Calculations on trigonal GaAl2N3 in P3m1, trigonal (-1% uniaxial strain along [0001]) with MACE-MPA-0 (machine-learned potential) yield a volume of 10.9 Å³/atom. With LDA, we obtain for SrNiAgZn in R3m a volume of 20.2 Å³/atom. With MS1, we obtain for rhombohedral NaBe4Sb3 in R-3m, rhombohedral a volume of 20.4 Å³/atom. With PBEsol, we obtain for monoclinic Pd2InF8 in C2/m, monoclinic (-1% uniaxial strain along [010]) a volume of 13.8 Å³/atom. Calculations on Ni2AlSi2 in P-3m1 with PBEsol yield a volume of 12.5 Å³/atom. With LDA, we obtain for KNaRbIrH6 in F-43m a volume of 13.6 Å³/atom. Calculations on monoclinic Mo2WRu3Ni6 in C2/m, monoclinic (-3.6% biaxial strain in the (001) plane) with r2SCAN yield a volume of 11.9 Å³/atom. Calculations on titanite-type CaGe2O5 in C2/c, monoclinic with MS1 yield a volume of 11.6 Å³/atom. As measured, CaGe2O5 (P1) has a volume of 11.28 Å³/atom (diffraction). With r2SCAN+D3(BJ), we obtain for Cr3Si-type V3Ge a volume of 13.0 Å³/atom. Experiment gives it a volume of 13.69 Å³/atom (diffraction). Calculations on orthorhombic Zn2CdHgS3Se in Amm2, orthorhombic with HSE06 yield a volume of 23.5 Å³/atom. With PET-MAD-S 1.6 (machine-learned potential), we obtain for cubic CaGeO3 perovskite in Pm-3m a volume of 10.4 Å³/atom. Measurements on CaGeO3 (Pnma) find a volume of 10.32 Å³/atom (diffraction). Calculations on tetragonal CoAg5 in P4/mmm, tetragonal with PBEsol yield a volume of 15.7 Å³/atom. With PET-MAD-S 1.6 (machine-learned potential), we obtain for SnSi4C5 in Imm2 a volume of 11.4 Å³/atom. Calculations on cubic CoRh2In in Fm-3m, cubic with HSE06 yield a volume of 14.9 Å³/atom. With PBE0, we obtain for monoclinic Pb2SnSeTe2 in C2, monoclinic a volume of 32.1 Å³/atom. Calculations on rhombohedral CdHgS2 in R3m, rhombohedral with PBEsol yield a volume of 25.0 Å³/atom. With r2SCAN, we obtain for Zr2Au2GaAl in P-6m2 a volume of 18.3 Å³/atom. With HSE06, we obtain for hexagonal CaCo3SnGe in P-6m2, hexagonal a volume of 16.0 Å³/atom. With rVV10, we obtain for MoOCl4 in I4 a volume of 23.0 Å³/atom. With PBEsol, we obtain for cubic Rb2NaCaF6 in Fm-3m, cubic a volume of 17.4 Å³/atom. With r2SCAN, we obtain for tetragonal CaTiIr2 in P4/mmm, tetragonal a volume of 17.1 Å³/atom. Calculations on tetragonal LaAgOSe in P4/nmm, tetragonal with HSE06 yield a volume of 20.1 Å³/atom. With PBEsol, we obtain for NiAs-type cobalt monoantimonide a volume of 16.2 Å³/atom. As measured, CoSb (P63/mmc) has a volume of 17.03 Å³/atom (diffraction). Calculations on triclinic Li2InAlSeS3 in P1, triclinic with PBEsol yield a volume of 21.7 Å³/atom. Calculations on orthorhombic Zr2VWCo2Si4 in C222, orthorhombic with HSE06 (remark: doubtful) yield a volume of 15.2 Å³/atom. With PBEsol, we obtain for Ga3AlPAs3 in R3m (at 6 GPa) a volume of 20.6 Å³/atom. With PBEsol, we obtain for orthorhombic Ag2ZnIn in Fmmm, orthorhombic a volume of 17.3 Å³/atom. With revTPSS, we obtain for hexagonal TaRhPt in P63/mmc, hexagonal a volume of 15.4 Å³/atom. Calculations on Sr3Ti2SnO9 in P-3m1 (-1.2% uniaxial strain along [11-20]) with r2SCAN+rVV10 yield a volume of 12.2 Å³/atom. Calculations on Al3PAs2 in Imm2 with GFN1-xTB (tight binding) yield a volume of 21.5 Å³/atom. Calculations on cubic Ba2ZrFeO6 in Fm-3m, cubic with PET-OMat-S (machine-learned potential) yield a volume of 14.1 Å³/atom. With PET-MAD-S 1.6 (machine-learned potential), we obtain for trigonal LuSc5N6 in P-3m1, trigonal a volume of 11.5 Å³/atom.